DFT results

Formula & Case & expt. & Theory & Magnetization M [μB/atom] \\
\hline
L21 MnCo$_2$Ge & +1% biaxial strain in the (111) plane & unstrained MnCo2Ge (Fm-3m): saturation moment per atom = 1.28 μB & TM & 1.25 \\
pyrochlore Lu$_2$V$_2$O$_7$ & spins ferromagnetic & Lu2V2O7 (Fd-3m): net moment = 0.176 μB/atom (at 5 K, by magnetisation measurements, on a polycrystal) & vdW-DF & 0.18 \\